Calculated properties

PET-MAD-S 1.6 (machine-learned potential) predicts that FrCu3S2 in P-3m1, #164 (remark: doubtful: it relaxed to a cell whose proportions differ from the given one's by over 8%) has a mean atomic volume of 29 Å^3/atom.
HSE06 predicts that CaB2SiO6 in R-3, #148 has a mean atomic volume of 9 Å^3/atom.
PET-OMAD-S (machine-learned potential) gives BaZnO2 in Cmcm (-1% biaxial strain in the (001) plane) a mean atomic volume of 15 Å^3/atom. Experiment gives unstrained BaZnO2 (P3121) a volume of 17.00 Å³/atom (diffraction).
PBEsol gives Mg2CdZn2O5 in R3m, #160 a mean atomic volume of 13 Å^3/atom.
MACE-MPA-0 (machine-learned potential) predicts that Zr4C2TeSe in P-6m2, #187 has a mean atomic volume of 17 Å^3/atom.
PBEsol gives RbCdCl3 in P63/mmc a mean atomic volume of 28 Å^3/atom. As measured, RbCdCl3 (Pnma) has a volume of 26.90 Å³/atom (diffraction).
PBEsol gives magnesium silicofluoride in Fm-3m, #225 a mean atomic volume of 12 Å^3/atom.
r2SCAN predicts that Rb2PbGeBr6 in R-3, #148 (at 3 GPa) has a mean atomic volume of 32 Å^3/atom.